Computed values

[PET-MAD-S 1.6 (machine-learned potential)] zinc polonide in F4̄3m, #216: formation energy = -0.34 eV/atom
[AM05] Mn2HgC in R-3m (remark: doubtful: it includes the strain energy of another functional's geometry): formation energy = -0.12 eV/atom
[PBEsol] SrZnSn in P6̄m2, #187: formation energy = -0.51 eV/atom
[SCAN+rVV10] double perovskite Ba₂YSbO₆ in Fm3̄m, #225: formation energy = -3.08 eV/atom
[LDA] Hg3ZnS2Se2 in P3m1: formation energy = -0.31 eV/atom
[rMS-RPBEl] LaNiSn in P6₃/mmc, #194: formation energy = -0.59 eV/atom
[MACE-MPA-0 (machine-learned potential)] Cd₂PtSn in Cmc2₁, #36: formation energy = -0.28 eV/atom
[PET-OMAD-S (machine-learned potential)] Al₂W₃ in R3̄m, #166: formation energy = 0.07 eV/atom
[r2SCAN] LaBiIn₂O₆ in Pmn2₁, #31: formation energy = -2.20 eV/atom
[r2SCAN] CuPt₂IrAl₄ in Cmmm, #65: formation energy = -0.83 eV/atom
[rev-vdW-DF2] GeGaBiSe in P3m1: formation energy = -0.16 eV/atom
[r2SCAN] CaCo2O3 in Cmmm: formation energy = -1.69 eV/atom
[BEEF-vdW] TaSn₂PtS₈ in P3m1, #156 (remark: doubtful: it includes the strain energy of another functional's geometry): formation energy = -0.53 eV/atom
[r2SCAN] Zn₄Pb₃Se₃Te₄ in R3m, #160: formation energy = -0.48 eV/atom
[LDA] HgMnCl6 in C2/m (remark: doubtful: it includes the strain energy of another functional's geometry): formation energy = -1.00 eV/atom
[PBEsol] melilite-type Ba₂CdGe₂O₇: formation energy = -2.19 eV/atom
[r2SCAN+D3(BJ)] Nb2Sn3S10 in C2/m: formation energy = -0.81 eV/atom
[rVV10] Heusler TiCo2Al in Fm-3m: formation energy = -0.63 eV/atom; vs lab value: formation enthalpy -220 kJ/mol (powder, 298 K, high-temperature direct synthesis calorimetry)
[HSE06] anatase-type zirconium(IV) oxide (remark: doubtful: it includes the strain energy of another functional's geometry): formation energy = -3.64 eV/atom; vs lab value: ZrO2 (phase not stated): formation enthalpy -3.84 eV/atom
[r2SCAN] Pu4BiAs3 in Pm-3m: formation energy = -1.23 eV/atom
[LDA] MgScPt₂Ga₂ in P3̄m1, #164 (remark: doubtful: it includes the strain energy of another functional's geometry): formation energy = -0.88 eV/atom
[WC] cubic K₃ScF₆ in Fm3̄m, #225: formation energy = -3.43 eV/atom
[r2SCAN] CeAu₂Sn₂ in I4/mmm, #139: formation energy = -0.52 eV/atom
[r2SCAN+rVV10] K₄Ta₃NbO₁₂ in Im3̄m, #229 (remark: doubtful: it includes the strain energy of another functional's geometry): formation energy = -2.98 eV/atom
[PBEsol] TiAlV₂Pd₁₂ in I4/mmm, #139: formation energy = -0.46 eV/atom
[r2SCAN] Y₃P₂Bi in P3̄m1, #164: formation energy = -1.60 eV/atom
[r2SCAN+rVV10] VMnFeMg in P4̄3m, #215 (remark: doubtful): formation energy = 0.04 eV/atom
[MS-PBEl] VMnFeSn in F4̄3m, #216: formation energy = -0.10 eV/atom
[PET-OMat-S (machine-learned potential)] ZrAu₂ in Cmmm, #65: formation energy = -0.56 eV/atom
[MACE-MPA-0 (machine-learned potential)] Ta₁₁Cr in Cmmm, #65: formation energy = 0.03 eV/atom
[r2SCAN] Hg2PbSiP4 in I-4: formation energy = 0.04 eV/atom
[rev-vdW-DF2] GeClI in Pnma, #62: formation energy = -0.78 eV/atom